DFT results

UAuP (space group P63/mmc) was studied in PBE, where its net moment equals 0.0 μB per atom. Li$_3$GaO$_3$ (space group Pm$\bar{3}$m, no. 221) was studied in r²SCAN+rVV10, where its density equals 3.65 g/cm³ and its cohesive energy equals 4.38 eV/atom. FeNi$_3$B$_5$ (space group Cmcm, no. 63) was studied in r2SCAN, where its net moment equals 0.0 μB per atom. Within r2SCAN, Ba$_2$AuP (space group P2$_1$/m, no. 11) is found to have a net moment of 0.0 μB per atom. Within r2SCAN, LiAlO$_2$ (space group P4$_1$2$_1$2, no. 92) is found to have a density of 2.63 g/cm³, an energy above competing phases of 11 meV/atom and a cohesive energy of 5.67 eV/atom. Measurements on LiAlO2 (P41212) find a density of 2.55 g/cm³ (γ). TaW$_2$Ga (space group Fm$\bar{3}$m, no. 225) was studied in r2SCAN, where its volume equals 16 Å³ per atom. Lu2TiO5 (space group C2/m) was studied in r2SCAN, where its net moment equals 0.0 μB per atom. Within r²SCAN+rVV10, LiBePS$_4$ (space group P$\bar{4}$2c, no. 112) is found to have a net moment of 0.0 μB per atom. Within PBEsol, AcRu$_2$Ga$_2$ (space group I4/mmm, no. 139) is found to have a volume of 19 Å³ per atom. Lu(CN$_2$)F (space group Pmmm, no. 47) was studied in the Bethe-Salpeter equation (on r²SCAN's bands), where its binding energy of the lowest singlet exciton by the Bethe-Salpeter equation equals 1.114 eV and its height of the lowest singlet exciton above the lowest triplet equals 506.2 meV. Within r2SCAN, NaGdCl$_4$ (space group P$\bar{1}$, no. 2) is found to have a density of 3.47 g/cm³, an energy above competing phases of -5 meV/atom and a cohesive energy of 4.15 eV/atom. Y$_4$Pt$_3$As$_4$ (space group Imm2, no. 44) was studied in PBE, where its density equals 8.66 g/cm³, its energy above competing phases equals 65 meV/atom, its cohesive energy equals 5.34 eV/atom and its states at Fermi level equals 0.24 per eV per atom. Within PBE0, Ca$_2$AgCdO$_4$ (space group C2/m, no. 12) is found to have a volume of 13 Å³ per atom. Within r2SCAN, YWN$_3$ (space group Pna2$_1$, no. 33) is found to have a density of 8.68 g/cm³ and a cohesive energy of 6.48 eV/atom. BaTh2S4 (space group I-42d) was studied in r2SCAN, where its energy of formation equals -2.1 eV per atom. Mo$_2$NiCuP$_4$ (space group P$\bar{3}$m1, no. 164) was studied in r2SCAN, where its density equals 6.54 g/cm³, its energy above competing phases equals 54 meV/atom, its cohesive energy equals 4.64 eV/atom and its states at Fermi level equals 0.47 per eV per atom. Ni$_{12}$Al (space group R$\bar{3}$, no. 148) was studied in r2SCAN, where its density equals 8.76 g/cm³, its energy above competing phases equals 19 meV/atom, its cohesive energy equals 4.68 eV/atom and its states at Fermi level equals 0.89 per eV per atom. LiLaMo$_2$O$_8$ (space group C2, no. 5) was studied in r2SCAN, where its net moment equals 0.0 μB per atom. Within r²SCAN+rVV10, Sr$_2$GeTcO$_6$ (space group Cmmm, no. 65) is found to have a density of 6.30 g/cm³, an energy above competing phases of 35 meV/atom and a cohesive energy of 5.66 eV/atom. Within r2SCAN, Pa$_3$P$_4$ (space group I$\bar{4}$3d, no. 220) is found to have a bulk modulus of 134 GPa. Within derived from a Pourbaix diagram (r²SCAN+U, with tabulated energies of ions and oxides), MnGeO4 (space group P21/c) is found to have a largest driving force per Mn atom to decompose in water at pH 0 from 1.23 to 1.8 V of 0.74 eV. Within HSE06, CsBiF6 (space group R-3) is found to have a computed band gap of 5.7 eV. Within r2SCAN, MoMnSn4 (space group I422) is found to have a net moment of 0.6 μB per atom. K$_2$Na$_4$Ir$_2$O$_7$ (space group C2/m, no. 12) was studied in r2SCAN, where its net moment equals 0.0 μB per atom. BeMoO$_4$ (space group P3$_1$21, no. 152) (temperature: 1200) was studied in PET-MAD, where its mean linear thermal expansion from 300 K to 1200 K in dynamics under a universal potential equals 14.0 10⁻⁶/K. Within r²SCAN linear response, Ni9O8F2 (space group C2/m) (transition: Curie) is found to have a magnon bandwidth by linear response of 178 meV and a spin-wave stiffness by linear response of 2361 meV Å². CaRh$_4$Be$_2$Ge$_2$ (space group I4/mmm, no. 139) was studied in r2SCAN, where its density equals 7.80 g/cm³, its cohesive energy equals 5.06 eV/atom and its states at Fermi level equals 0.363 per eV per atom. Li4SiO4 (space group Cm) was studied in a learned potential, on a structure that the potential relaxed and DFT didn't, where its volume by a learned potential, on a structure that it relaxed and DFT didn't equals 9.02 Å³ per atom, its formation energy by a learned potential, on a structure that it relaxed and DFT didn't equals -2.635 eV per atom and its energy above rivals by a learned potential, on a structure that it relaxed and DFT didn't equals 46 meV per atom. In experiments on Li4SiO4 (P21/m), the formation enthalpy is -556.9 kcal/mol (298 K). Within r2SCAN, ScZrTaB$_6$ (space group P$\bar{6}$m2, no. 187) is found to have a bulk modulus of 253 GPa. AuS2I (space group C2/m) was studied in r²SCAN+rVV10, where its volume equals 25 Å³ per atom. orthorhombic SrSnO$_3$ (space group Pnma, no. 62) was studied in r²SCAN+rVV10, where its volume equals 13 Å³ per atom. In the lab, it shows a volume of 13.07 Å³/atom (diffraction). Within r²SCAN+rVV10, Tl$_2$Cd$_2$Te$_3$ (space group Cmc2$_1$, no. 36) is found to have a net moment of 0.0 μB per atom.